Calculated properties

| crystal | space group | case | observed | method | remark | result |
|---|---|---|---|---|---|---|
| hexagonal platinum titanium nitride (PtTi3N2) | P63/mmc, #194 | - | - | r2SCAN | - | formation energy -1.58 eV/atom |
| rhombohedral intermetallic HfTi2MnCo8(02-21) surface | R3m, #160 | - | - | r2SCAN | - | surface energy 2.65 J/m2 |
| LaTh3Bi4 | Cmmm | - | - | r2SCAN | - | net magnetic moment 0.00 μB/atom |
| breyite (CaSiO3) | P-1 | - | CaSiO3 (cubic perovskite, Pm-3m): bulk modulus 232 GPa (extrapolated to zero pressure, with K' = 4.8, multiple-anvil P-V-T) | r2SCAN+rVV10 | - | bulk modulus 87 GPa |
| tetragonal In2GeS | I-42d, #122 | - | - | r2SCAN | - | volume 27.8 Å³/atom |
| orthorhombic calcium tantalum oxide (Ca2Ta2O7) | Cmcm, #63 | - | - | r2SCAN | - | density 6.26 g/cm³; energy above competing phases 36 meV/atom; cohesive energy 6.92 eV/atom |
| Ga8BiSb7 | F-43m | - | - | HSE06 with spin-orbit coupling | - | narrowing of HSE06's band gap by spin-orbit coupling 0.31 eV |
| orthorhombic zirconium iron arsenide (ZrFe4As2) | Pnnm, #58 | - | - | r2SCAN | - | formation energy -0.36 eV/atom |
| Sb2(SO3)2(SO4) | C2/c | - | - | HSE06 | - | net magnetic moment 0.00 μB/atom |
| Tm2Sn2O7 | Fd-3m | - | - | HSE06 | 4f levels left out | calculated least direct gap 4.50 eV |
| orthorhombic yttrium titanium nitride (YTi4N6) | Cmcm, #63 | - | - | r2SCAN | - | shear modulus 159 GPa; Young's modulus 391 GPa |
| triclinic lithium niobium oxide (Li6Nb2O7) | P-1, #2 | - | - | the RPA on formation and cohesion (on r2SCAN's orbitals) | - | cohesive energy by the RPA 5.07 eV per atom; formation energy by the RPA -2.42 eV per atom |
| tetragonal calcium manganese oxide (Ca2MnO4) | I4/mmm, #139 | - | density 4.067 g/cm³ (K2NiF4 type, powder, 298 K, from measured lattice constants, X-ray density) | r2SCAN | - | density 4.12 g/cm³; energy above competing phases 6 meV/atom; cohesive energy 5.49 eV/atom |
| rhombohedral cesium barium fluoride (CsBaF3) | R3c, #161 | - | - | r2SCAN+rVV10 | - | calculated band gap 6.41 eV |
| rhombohedral ordered LiTa0.125Nb0.875O3 | R3, #146 | - | - | r2SCAN | - | bulk modulus 119 GPa |
| rhombohedral Bi6TeO12 | R-3, #148 | - | - | r2SCAN | - | shear modulus 26 GPa; Young's modulus 69 GPa |
| tetragonal Sr2Ca2As2O | I4/mmm, #139 | - | - | diffusion Monte Carlo on cohesion (with LDA's fixed nodes) | - | cohesive energy by diffusion Monte Carlo 4.19 eV per atom |
| Fe6Ga5 | C2/m | - | - | r2SCAN | - | shear modulus 67 GPa; Young's modulus 172 GPa |
| trigonal magnesium zinc arsenide (Mg2ZnAs2) | P3m1, #156 | - | - | r2SCAN+rVV10 | - | shear modulus 32 GPa; Young's modulus 83 GPa |
| monoclinic Ba2P7I | P21/m, #11 | - | - | diffusion Monte Carlo on cohesion (with LDA's fixed nodes, against r2SCAN) | - | correction by diffusion Monte Carlo to the cohesive energy -0.09 eV per atom |
| SrAl2O4 | C2 | - | SrAl2O4 (P21): optical gap 6.5 eV (onset of fundamental absorption in VUV spectra) | DD-RSH-CAM with spin-orbit coupling | - | calculated band gap 8.25 eV |
| YHfNi | Cmcm | - | - | r2SCAN | - | density 8.22 g/cm³; energy above competing phases 105 meV/atom; cohesive energy 5.27 eV/atom; states at Fermi level 0.66 per eV per atom |
| orthorhombic TiAsTe | Immm, #71 | - | - | r2SCAN+rVV10 | - | bulk modulus 93 GPa |
| cubic SrSiO3 | Pm-3m, #221 | - | - | diffusion Monte Carlo on cohesion (with LDA's fixed nodes) | - | cohesive energy by diffusion Monte Carlo 5.97 eV per atom |
| trigonal Ca2SF2 | P-3m1, #164 | - | - | AFQMC on cohesion (with the RPA's size correction) | - | cohesive energy by AFQMC 5.14 eV per atom; share of the cohesive energy that comes from correlation 24 % |
| tetragonal ordered Mg0.5Zn0.5S | P-4m2, #115 | - | - | HSE06 | - | calculated least direct gap 3.81 eV |
| rhombohedral InGeSe | R-3m, #166 | - | - | DD-RSH-CAM with spin-orbit coupling | - | calculated band gap 0.91 eV |
| monoclinic Pb2TeO5(100) surface | C2/c, #15 | - | - | r2SCAN+rVV10 | - | ionization energy 5.96 eV |
| C22H4O2F8 | P-1 | (100) surface | - | r2SCAN+rVV10 | - | surface energy 0.16 J/m2 |
| ilmenite-type CoTiO3(10-17) surface | - | - | - | r2SCAN | - | surface energy 0.98 J/m2 |
| monoclinic bismuth zinc ruthenium oxide (Bi6Zn2Ru8O27) | C2, #5 | (111)-oriented surface | - | r2SCAN | - | surface energy 1.01 J/m2 |
| orthorhombic CaB2C6 | Fmm2, #42 | gap: HSE06, wavelength: 589, thickness: 500 | - | r2SCAN | - | calculated Kane energy of the transition across the least direct gap 3.41 eV |